We ran GGA-PBE on the (100) surface of PtNiSi2 in Pmn21 (5.3 Å film) and found that its mean NN distance is 2.306 Å, its slab thickness between the outermost nuclei is 3.362 Å and its minimum distance between any two atoms is 2.248 Å.
We ran HSE06@PBE on a neutral O vacancy (site 3 of 3) in SnSi2O6 in C2 (36-atom cell) and found that its calculated largest Eg near the Fermi energy is 4.807 eV and its calculated gap between the highest occupied and lowest unoccupied levels is 4.807 eV.
When a neutral vacancy on the silver sublattice in Ag3Pd intermetallic in Pm-3m (32-atom cell, Ag-rich) is calculated with PET-OMAD-S (machine-learned potential), the energy of formation is 1.32 eV.
When Janus PtSSe is calculated with WC, the ⟨vF⟩ is 4.097 10⁵ m/s.
We ran SCAN on IrRu3Se8 (iridium ruthenium selenide) in R-3 (remark: doubtful: it includes the strain energy of another functional's geometry) and found that its ΔE_mix vs. Pa-3 RuSe2 and Pa-3 IrSe2 is -5.679 meV/atom.
When ZrO2 (phase not stated) is measured, the electron affinity is 2.07 eV. We ran DFT-LDA on monoclinic ZrO2 (010) in P21/c (5.2 Å film) and found that its conduction band minimum below the vacuum level is 1.92 eV.
When GeSiO4 (001) in P21/c (4.7 Å film) is calculated with PBEsol+D3, the VBM depth below vacuum is 7.90 eV.
We ran PET-MAD-S 1.6 (machine-learned potential) on ZrTaCN in P4/mmm and found that its formation energy is -1.25 eV per atom.
We ran PET-MAD-S 1.6 (machine-learned potential) on the (100) surface plane of TiNiGe (titanium nickel germanide) in Pnma (12.4 Å film) and found that its surface energy is 2.41 J/m^2.
We ran DFT-LDA on the (100) surface plane of ScIn3Te4 (scandium indium telluride) in I-42m (12.4 Å film) and found that its calculated band gap Eg is 0.40 eV.
When CoAu in P4/mmm is calculated with EAM (force field), the volume is 14.0 Å³/atom.
We ran PET-OMat-S (machine-learned potential) on CoAuAgGa intermetallic in P4mm and found that its elastic constant C44 is 44.19 GPa, its Poisson's ratio νH in the Hill approximation is 0.385, its isotropic aggregate VP is 3.575 km/s, its polycrystalline transverse sound velocity is 1.546 km/s and its θD from elastic constants is 209.7 K.
Measurements on Ga (Cmce) find a mean surface energy of 0.767 J/m² (283 to 293 K). We ran PET-MAD-S 1.6 (machine-learned potential) on Ga-I (010) (15.6 Å film) and found that its surface energy is 1.02 J/m^2.
We ran WC on the (0001) surface plane of Cu3Sn intermetallic in P63/mmc (8.6 Å film) (remark: doubtful: it includes the strain energy of another functional's geometry) and found that its surface energy is 1.36 J/m^2.
We ran GGA-PBEsol on a neutral vacancy on the oxygen sublattice (site 6 of 8) in HfTi3O8 (hafnium titanium oxide) in Pm (24-atom cell, from the pure elements) and found that its energy of formation is 6.31 eV.
When HfNiAl intermetallic in P-62m is calculated with PET-OMat-S (machine-learned potential), the formation energy is -0.64 eV per atom.
We ran GGA-PBE on N substituting for O (site 2 of 4) in V2O5 in Pnma (1 in 20) and found that its total magnetic moment per cell is 1.003 μ_B and its maximum atom-resolved spin moment is 0.465 μ_B.
Experimentally, WS2 (R3m) has an ionisation energy of 5.74 eV (film, 1 layer). When a sheet of 3R-WS2 (1 layer) is calculated with DFT-LDA, the VBM depth below vacuum is 6.05 eV.
When KRb2AsCl5F in I4mm is calculated with SevenNet-l3i5+D3(BJ) (machine-learned potential) (remark: doubtful: the cell and its end members may not have kept one structure), the ΔE_mix vs. Fm-3m Rb2KAsF6 and Fm-3m Rb2KAsCl6 is -1.936 meV/atom.
When Li3Cl2I (100) in I4/mmm (9.7 Å film) is calculated with LAK (remark: doubtful: the cell's symmetry or starting geometry may have kept it from a lower structure), the VBM depth below vacuum is 5.17 eV.
When Ba2TiMnSb4 (barium titanium manganese antimonide) in I-4m2 is calculated with GGA-PBEsol (remark: doubtful: it includes the strain energy of another functional's geometry), the formation energy is -0.62 eV per atom.
Experiment gives EuAl2 (Fd-3m) a = 8.125 Å (powder). When EuAl2 intermetallic in Fd-3m is calculated with GGA-PBEsol, the a is 7.949 Å.
When substitutional tin on the phosphorus site (next to 1 Ga and 3 In) in GaInPAs in R3m (1 in 8) is calculated with RPBE (remark: doubtful: it includes the strain energy of another functional's geometry), the substitution energy is 1.82 eV.
We ran GGA-PBE on the (010) surface plane of NiP (nickel phosphide) in Pbca (10.3 Å film) and found that its work function is 5.14 eV.